First-principles data

compound & symmetry & system & functional & remark & result & lab value \\
\hline
rhombohedral TlScF₆ & R3̄ & - & r2SCAN & - & electron effective mass 0.98 m_e & - \\
orthorhombic Ra₂ScGaO₅ & Cmcm & - & r2SCAN & - & volume 16.0 Å³/atom & - \\
orthorhombic LaIn₂ & Imma & - & r2SCAN+rVV10 & - & magnetic moment 0.12 μB/atom & - \\
beryllium-doped GaAs with a dopant concentration of 10^19.7 cm⁻³, annealed at 400 °C after growth at 900 °C, an anion share of 0.7 and a hydrogen partial pressure of 10^−1 bar & - & - & HSE (33% exact exchange) defect energies in mass action & in holes, at the solubility limit & log10 of the doping limit per cm³ 19.91 & - \\
trigonal BiSCl & P3̄m1 & - & r2SCAN+rVV10 & - & exfoliation energy 13.2 meV/Å² & - \\
B-doped 4H-SiC (N_B = 10^17.9 cm⁻³, T_growth = 1800 °C, anion share = 0.9) & - & - & VASP (PBEsol with hybrid band edges) & - & log10 of the holes per cm³ 15.79; log10 of the compensating charge per cm³ 14.03; log10 of the solubility per cm³ 18.95; supersaturation -0.728 eV & - \\
Co2TiGe & Fm-3m & - & r2SCAN & - & largest atomic moment 1.20 μB; magnetisation 0.48 T; size of the spin polarisation at Fermi level 100 %; lead of parallel spins over the best other order 141 meV per magnetic atom & saturation moment per atom 0.4975 μB (polycrystal, 2 K, SQUID-VSM saturation magnetization) \\
monoclinic Zn₂P₂O₇ & C2/c & - & r2SCAN & - & formation energy -2.18 eV/atom & formation enthalpy -600 kcal/mol (single crystal, 298.15 K) \\
orthorhombic ScOBr(001) slab & Pmmn & - & HSE06, with the vacuum from r2SCAN+rVV10 & - & ionisation energy by HSE06 at the most stable face 8.05 eV; electron affinity by HSE06 3.18 eV & - \\
orthorhombic Bi₂O₂S & Pnnm & start: r²SCAN & G0W0 from r2SCAN & - & least direct gap by G0W0 from r2SCAN 2.10 eV; excess of the least direct gap over the band gap by G0W0 from r2SCAN 0.44 eV & - \\
Rb7GdO5 & P1 & - & r2SCAN & the magnetic order is undecided & largest atomic moment 6.80 μB; magnetisation 0.25 T; lead of parallel spins over the best other order 0.0 meV per magnetic atom & - \\
thortveitite-type Cd₂As₂O₇ & - & - & HSE06 & - & theoretical band gap 3.70 eV & - \\
V8Pt & I4/mmm & - & PBE & - & volume 13.6 Å³/atom & - \\
CsCl-type LaTl & - & - & PBE & - & magnetic moment 0.00 μB/atom & - \\
rhombohedral Eu₂PI & R3̄m & - & r2SCAN+rVV10 & the magnetic order is undecided & magnetic moment 3.50 μB/atom & - \\
magnesium-doped GaN with a dopant concentration of 10^17 cm⁻³, annealed at 800 °C after growth at 1350 °C, an anion share of 1 and a hydrogen partial pressure of 10^−2 bar & - & - & VASP (PBEsol with hybrid band edges) & hydrogen from H2 or its compound with the anion, whichever gives it the lower chemical potential & acceptor level 0.529 eV & - \\
Si: the Si(001) surface with 2 N and 2 H added, structure bec6ad & - & - & our DFT code (PBEsol) & - & energy from the start -0.27 eV & - \\
rhombohedral CaCo₃ & R3̄m & H in an interstitial position (Hᵢ) & r2SCAN & - & binding energy of one added H atom 0.33 eV; volume that one added H atom takes up 3.6 Å³; change of the cell's net moment with one H atom added -0.30 μB & - \\
electron-doped CN/Si₅/Br (ε = +2%, n = 2×10¹³ cm⁻²) & - & - & VASP (PBE, rigid bands) & - & gate voltage -1.76 V; capacitance-equivalent thickness 1.85 nm & - \\
tetragonal LaZrSb & I4/mmm & - & r2SCAN+rVV10 & - & volume 28.0 Å³/atom & - \\
trigonal YAgTe₂ & P3m1 & - & r2SCAN & - & formation energy -1.08 eV/atom & - \\
cubic NiPdAl₂ & Fm3̄m & - & PBE & - & magnetic moment 0.00 μB/atom & - \\
spinel CdAl₂Se₄ & - & substitutional As impurity at the Se site (As_{Se}) & the study of a defect (r2SCAN, against HSE06's band edges, with one trapped carrier's self-interaction removed) & - & defect's formation energy in mid-gap, under the growth that favours it 1.11 eV & - \\
tetragonal Pa₂NiGa₄Te₂(001) slab & I4/mmm & - & PET-MAD, on a structure that it relaxed and DFT didn't & - & adsorption energy of H by a learned potential, which relaxed the structure -0.20 eV; adsorption energy of CO by a learned potential, which relaxed the structure -0.91 eV; adsorption energy of H less that of CO by a learned potential, which relaxed the structure 0.71 eV & - \\
monoclinic KBa₂Br₅ & P2₁/c & - & r2SCAN & - & magnetic moment 0.00 μB/atom & - \\
Mg incorporated into Al₁₂Ga₂₄N₃₆ & - & - & HSE06 multiphonon capture (equal parabolas, linear coupling) plus radiative capture & - & log10 of the hole capture coefficient -4.20 cm³/s & - \\
tetragonal CaHF & P4₂/mmc & - & r2SCAN & - & density 2.50 g/cm³; energy above competing phases 20 meV/atom; cohesive energy 4.20 eV/atom & - \\
MgAgAs-type LuNiSb & - & - & r2SCAN & - & volume 20.1 Å³/atom & volume 20.04 Å³/atom (diffraction) \\
monoclinic Na₃PO₄ & P2₁ & - & r2SCAN & - & magnetic moment 0.00 μB/atom & - \\
cubic Rh₃Ga₃Ge₄(111) slab & Im3̄m & - & learned potential, on a structure that it relaxed and DFT didn't & - & adsorption energy of C by a learned potential, on a structure that it relaxed and DFT didn't 3.41 eV; adsorption energy of CH3 by a learned potential, on a structure that it relaxed and DFT didn't 0.27 eV; adsorption energy of C less that of CH3 by a learned potential, on a structure that it relaxed and DFT didn't 3.15 eV & - \\
TiN/AlN (8 ML)/GaN under −1% strain with In in plane 2 of the channel & - & - & our DFT code (LDA) & planes in order from the GaN & least buckling of a nitride plane 0.56 Å; depth of the electron gas 3.48 Å; subband splitting 0.937 eV & - \\
tetragonal TmAgS₂ & I4₁md & - & r2SCAN & - & volume 21.3 Å³/atom & - \\